Calculated properties

Task: estimate the PET-MAD-S 1.6 (machine-learned potential) result for HfZr2Pd4As4 (space group Pm) (+1.5% uniaxial strain along [001]).
Answer: mean atomic volume 18.3 Å3/atom

Task: estimate the r²SCAN result for rhombohedral Ba3La3YO9 (space group R3).
Answer: mean atomic volume 19.1 Å3/atom

Q: What does r²SCAN give for tetragonal Ag8Pb (space group I4/mmm)?
A: The mean atomic volume is 18.5 Å3/atom.

Experiment gives Nb (Im-3m) a volume of 17.98 Å³/atom (diffraction).
Task: estimate the LAK result for Nb (niobium).
Answer: mean atomic volume 19.0 Å3/atom

Q: What does r²SCAN-L give for orthorhombic TaV2C2 (space group Immm)?
A: The mean atomic volume is 11.4 Å3/atom.

Task: estimate the rev-vdW-DF2 result for monoclinic NbNO2F6 (space group C2/m).
Answer: mean atomic volume 13.8 Å3/atom

Task: estimate the EAM (force field) result for Ti4Mo3 (space group Cm) (at 10 GPa).
Answer: mean atomic volume 15.7 Å3/atom

Q: What does r²SCAN give for tetragonal YSc2In2N5 (space group I4/mmm)?
A: The mean atomic volume is 12.7 Å3/atom.

Q: What does GGA-PBEsol give for monoclinic ordered Al0.5Ga0.5TaO4 (space group Cm)?
A: The mean atomic volume is 12.2 Å3/atom.

In the lab, SmBi2O4Cl (P4/mmm) shows a volume of 16.90 Å³/atom (diffraction).
Q: What does SevenNet-l3i5 (machine-learned potential) give for tetragonal SmBi2O4Cl (space group P4/mmm)?
A: The mean atomic volume is 17.7 Å3/atom.

Q: What does r²SCAN+D3(BJ) give for hexagonal TlGaSSe (space group P63mc) (uniaxially strained by +1.2% along [11-20])?
A: The mean atomic volume is 25.8 Å3/atom.

As measured, unstrained C34H16 (P21/c) has a volume of 9.23 Å³/atom (100 K, diffraction).
Task: estimate the rVV10 result for C34H16 (space group P21/c) (-2.25% biaxial strain in the (001) plane).
Answer: mean atomic volume 9.0 Å3/atom

Task: estimate the rigid-ion Morse (force field) result for Sn3GeO8 (space group C222).
Answer: mean atomic volume 12.4 Å3/atom

Task: estimate the HSE result for rhombohedral Ti2Cr2C3 (space group R-3m) (remark: doubtful: a missing or small moment may come from starting with too little spin, or none).
Answer: mean atomic volume 10.0 Å3/atom

Task: estimate the DFT-LDA result for rhombohedral CdGe2 (space group R-3m).
Answer: mean atomic volume 21.1 Å3/atom

Task: estimate the GGA-PBEsol result for LaAg4Al2 (space group I4/mmm).
Answer: mean atomic volume 18.7 Å3/atom

Task: estimate the r²SCAN result for cubic Cs2SiH6 (space group Fm-3m).
Answer: mean atomic volume 17.2 Å3/atom

Q: What does PET-OMat-S (machine-learned potential) give for tetragonal NiIrCu6 (space group P4/mmm) ((001)-plane biaxial strain: +1%)?
A: The mean atomic volume is 12.1 Å3/atom.

Measurements on C7H10O5 (P21) find a volume of 8.64 Å³/atom (293 K, diffraction).
Task: estimate the HSE06+D3(BJ) result for monoclinic C7H10O5 (space group P21).
Answer: mean atomic volume 9.0 Å3/atom

Task: estimate the GGA-PBEsol result for HfZrTa6Ge4 (space group Amm2).
Answer: mean atomic volume 17.4 Å3/atom

Experimentally, unstrained Fe (Fm-3m) has a volume of 11.58 Å³/atom (diffraction).
Q: What does r²SCAN give for cubic Fe (iron) (space group Fm-3m) (uniaxially strained by +1% along [111]) (remark: doubtful)?
A: The mean atomic volume is 12.4 Å3/atom.

Q: What does MS-B86bl give for tetragonal LuCu2GeP (space group I4mm)?
A: The mean atomic volume is 15.4 Å3/atom.

Q: What does GGA-PBEsol give for Zr2Ti2Ge3 (space group C2/m)?
A: The mean atomic volume is 19.5 Å3/atom.

Q: What does GGA-PBEsol give for Cd2SnGeAs4 (space group C2)?
A: The mean atomic volume is 26.4 Å3/atom.